Computed values

Q: What does PBEsol give for the HfGeO4 (100) surface in Cmmm (9.7 Å thick film)?
A: The VBM depth below vacuum is 7.74 eV.

Task: estimate the LDA result for the (11-20) surface of hcp Ir in P63/mmc (8.3 Å film).
Answer: workfunction 5.41 eV
As measured, Ir (fcc, Fm-3m) has a work function of 5.27 eV (298 K).

Task: estimate the PBE result for a neutral vacancy on the Mn sublattice (V_{Mn}) (next to 4 Mn and 4 Si) in inverse Heusler Mn2CoSi (32-site supercell, all Δμ = 0 relative to the elemental phases) (remark: doubtful).
Answer: defect formation enthalpy ΔH_f 0.54 eV

Task: estimate the HSE06@PBE result for the ilmenite-type LiNbO3 (0001) surface (18.9 Å thick film).
Answer: EA 1.99 eV
In experiments on LiNbO3 (R3c), the electron affinity is 1.5 eV.

Task: estimate the PBEsol result for wurtzite BP.
Answer: mean atomic volume 11.5 Å^3/atom
In the lab, BP (F-43m) shows a volume of 11.68 Å³/atom (diffraction).

Q: What does PBEsol give for the (10-10) surface of ZrSiC2 in P63mc (8.5 Å film)?
A: The average nearest-neighbor distance is 1.922 angstrom, the height difference between the highest and lowest nuclei in the film is 8.299 angstrom and the closest atom–atom distance is 1.803 angstrom.

Task: estimate the PET-OMat-S (machine-learned potential) result for Na4PdPtAs4 in C2/m.
Answer: v_t (polycrystal) 1.567 km s⁻¹ and θ_D^el 183.6 K

Task: estimate the MACE-MPA-0+D3(BJ) (machine-learned potential) result for the cubic Na2S (110) surface (7.0 Å thick film).
Answer: surface energy per unit area 0.64 J/m²

Q: What does PBE give for the L10 NiFe (110) surface in P4/mmm (8.7 Å thick film)?
A: The DOS near E_F (about ±0.2 eV) is 0.820 states/eV per atom, the near-E_F spin polarization is -60.80 % and the maximum local spin moment is 3.107 μB.

Q: What does r2SCAN give for substitutional Si on the As site (Si_{As}) (site 3 of 3) in InGaPAs in P1 (substitution level 1/6)?
A: The theoretical maximum gap around the Fermi energy is 0.207 eV and the theoretical highest occupied to lowest unoccupied eigenvalue gap is 0.000 eV.

Task: estimate the MACE-MPA-0+D3(BJ) (machine-learned potential) result for a neutral vacancy on the O sublattice (V_{O}) (site 6 of 8) in Mg2CdZnO4 in P1 (32-site supercell, all Δμ = 0 relative to the elemental phases).
Answer: defect formation enthalpy ΔH_f 5.35 eV

Task: estimate the PBE+D3 result for MgZn3S2Te2 in P3m1.
Answer: theoretical direct band gap 0.489 eV

Task: estimate the PBE result for the (11-20) surface of SnSi3 in P3m1 (8.0 Å film, hydrogen-capped).
Answer: VBM depth below vacuum 4.78 eV

Task: estimate the RPBE result for the NbVO5 (010) surface in Cm (7.4 Å thick film).
Answer: VBM depth below vacuum 6.64 eV

Q: What does MACE-MPA-0 (machine-learned potential) give for TiCo2Be in Fm-3m?
A: The enthalpy of formation is -0.40 eV per atom.

Task: estimate the PET-OMat-S (machine-learned potential) result for a neutral vacancy on the C sublattice (V_{C}) in Si3C in P-4m2 (Si-rich environment, 32 atoms per supercell).
Answer: defect formation enthalpy ΔH_f 1.98 eV

Task: estimate the WC result for the half-Heusler ScPdSb (110) surface in F-43m (11.1 Å thick film).
Answer: workfunction 3.68 eV

Q: What does r2SCAN+D3(BJ) give for a neutral vacancy on the Ti sublattice (V_{Ti}) in TiSnS2Te2 in P3m1 (24 atoms per supercell)?
A: The mean outward NN displacement Δr around the defect is 0.028 angstrom and the max. displacement of host atoms is 0.395 angstrom.

Task: estimate the PBEsol+D3(BJ) result for Cs3Bi2AsF18 in P-3 (remark: doubtful: it includes the strain energy of another functional's geometry).
Answer: formation energy referenced to the R-3 phases of CsAsF6 and CsBiF6 3.433 meV/atom

Q: What does PBE+D3(BJ) give for the ordered AlAs0.2Sb0.8 (11-20) surface in R3m (6.4 Å thick film) (remark: doubtful: the gap is so narrow that the bands may be crossed or inverted)?
A: The theoretical direct band gap is 0.056 eV.

Task: estimate the LDA result for a two-dimensional (2D) nanosheet of Ti3SnSe8 in P-3m1 (number of layers: 2) (remark: doubtful).
Answer: DOS near E_F (about ±0.2 eV) 0.248 states/eV per atom

Task: estimate the MACE-MPA-0 (machine-learned potential) result for a neutral vacancy on the Si sublattice (V_{Si}) (next to 4 Ge) in ordered Si0.5Ge0.375Sn0.125 in P3m1 (32-site supercell, all Δμ = 0 relative to the elemental phases).
Answer: defect formation enthalpy ΔH_f 1.90 eV

Q: What does PBE+D3(BJ) give for a two-dimensional (2D) nanosheet of Bi2Te2S?
A: The VBM depth below vacuum is 5.69 eV.

Task: estimate the PBEsol result for the (100) surface of rutile SnO2 in P42/mnm (4.8 Å film).
Answer: surface energy per unit area 1.28 J/m²

Task: estimate the PBEsol result for ZrCuSi2 in P4/nmm.
Answer: mean atomic volume 15.1 Å^3/atom

Q: What does PBEsol+U give for substitutional Cu on the Cd site (Cu_{Cd}) in ordered Mg0.8Cd0.2O in I4/m (substitution level 1/4)?
A: The theoretical highest occupied to lowest unoccupied eigenvalue gap is 1.567 eV.

Q: What does PBE give for AgBiO2 in Pmc21?
A: The electron effective mass is 0.40 m₀.

Q: What does LDA give for the ordered Ta0.5Nb0.5C (110) surface in P4/mmm (8.9 Å thick film)?
A: The DOS near E_F (about ±0.2 eV) is 0.417 states/eV per atom.

Q: What does PBEsol give for substitutional N on the O site (N_{O}) in cubic ReO3 (substitution level 1/24) (remark: doubtful)?
A: The DOS near E_F (about ±0.4 eV) is 0.219 states/eV per atom.

Task: estimate the PBE result for Pd2Zn in Pnma.
Answer: lattice parameter along the a axis 5.404 angstrom, b-axis length 4.194 angstrom and unit-cell parameter c 7.846 angstrom
Experimentally, Pd2Zn (Pnma) has a = 5.35, b = 4.14, c = 7.65 Å (on the paper's own axes).

Q: What does PBE give for Cd2Zn2SeTe3 in Pmm2?
A: The directionally averaged hole effective mass (harmonic mean) is 0.143 m₀, the G_H is 17.62 GPa and the VRH-averaged elastic modulus E is 46.30 GPa.

Task: estimate the PBE result for the IrCo2Ni (100) surface in P21/m (10.3 Å thick film).
Answer: workfunction 4.67 eV